* ZnSiN2 in No. 160, -1.5% equibiaxial strain in (0001): r²SCAN+D4 calculated E_g 1.31 eV
* wurtzite SiC, [0001] axis strained uniaxially by -1.2%: PBE0@PBE calculated E_g 3.90 eV; vs experiment: unstrained SiC (2H, P63mc): band gap = 3.2 eV
* AgAl4 intermetallic in No. 139: WC calculated E_g 0.00 eV
* Mo3Ag intermetallic in No. 221: PW91 calculated E_g 0.00 eV
* Pt, +1.2% [110]/[001] shear strain: rev-vdW-DF2 calculated E_g 0.00 eV; vs experiment: unstrained Pt (Fm-3m): band gap = 0 eV (a metal, no gap)
* ordered Cs0.5Rb0.5F in No. 123: HSE06@PBE calculated E_g 7.23 eV
* rock-salt PbTe: DFT-PBEsol calculated E_g 0.61 eV; vs experiment: band gap = 0.19 eV (rock salt, 4 K, earlier experiment)
* ordered AlAs0.5Sb0.5 in No. 115: DFT (LDA) calculated E_g 0.66 eV
* AgPt in P4/mmm: revTPSS calculated E_g 0.00 eV
* antifluorite Li2Se in No. 225, at 8 gigapascals: GW (G0W0@PBEsol) calculated E_g 4.17 eV
* Li3Ga2 intermetallic in No. 166, +1.8% [0001]/[11-20] shear strain: DFT-PBEsol calculated E_g 0.00 eV
* K2Te in Fm-3m: GW (G0W0@PBE) calculated E_g 3.62 eV
* ordered AlP0.5As0.5 in No. 115, +4.5% equibiaxial strain in (001): HSEsol calculated E_g 1.61 eV
* rutile GeO2 in No. 136, -3.6% equibiaxial strain in (001): DFT-HSE06 calculated E_g 4.02 eV; vs experiment: unstrained GeO2 (rutile, P42/mnm): band gap = 4.6 eV (single crystal, spectroscopic ellipsometry)
* NaHF2 in No. 166, at 6 gigapascals: PBE0 calculated E_g 10.49 eV
* yttrium indium nitride YInN2 in No. 156: HSE06@PBE calculated E_g 1.51 eV
* Cu3Au-type Pt3Sc: DFT-PBEsol calculated E_g 0.00 eV
* zinc oxide ZnO: GW (G0W0@LDA) calculated E_g 2.24 eV; vs experiment: band gap = 3.37 eV (300 K)
* zinc-blende GaAs in F-43m: r²SCAN+rVV10 calculated E_g 1.00 eV; vs experiment: band gap = 1.42 eV (zincblende, 297 K, earlier measurement quoted from literature)
* Cu3AsS4 in I-42m, on the lattice of Cu3SbS4: DFT-PBEsol calculated E_g 0.00 eV; vs experiment: unstrained Cu3AsS4 (I-42m): band gap = 1.2 eV
* antifluorite Li2O, at 8 gigapascals: GW (G0W0@PBE) calculated E_g 7.65 eV; vs experiment: Li2O (Fm-3m) at ambient pressure: band gap = 8.0 eV (single crystal)
* rock-salt SrTe: DFT-PBEsol calculated E_g 1.56 eV; vs experiment: smallest direct gap = 3.6 eV (optical spectroscopy)
* cubic CdF2, at 10 gigapascals: HSE06@PBE calculated E_g 5.37 eV; vs experiment: CdF2 (Fm-3m) at ambient pressure: band gap = 8.0 eV (approximate)
* B3 AlP: GW (G0W0@PBE) calculated E_g 2.31 eV; vs experiment: band gap = 2.45 eV (300 K, indirect)
* ordered InP0.5As0.5 in No. 122: DFT-HSE06 calculated E_g 0.93 eV
* aluminum antimonide AlSb, [110] axis strained uniaxially by +3%: GW (G0W0@PBE) calculated E_g 1.42 eV; vs experiment: unstrained AlSb (sphalerite, F-43m): band gap = 1.6 eV (298 K)
* potassium magnesium fluoride K2MgF4 in No. 139: HSE06@PBE calculated E_g 8.91 eV
* indium chloride InCl in No. 63: HSE06@PBE calculated E_g 1.22 eV
* GaAl2P2As in I-4m2: HSE06@PBE calculated E_g 2.20 eV
* hexagonal La2O2S, +1.6% equibiaxial strain in (0001): HSE06@PBE calculated E_g 4.45 eV
* TaRuCN in P3m1: WC calculated E_g 0.00 eV
* B2 CuPd in Pm-3m: revPBE calculated E_g 0.00 eV; vs experiment: band gap = 0 eV (metallic, no gap)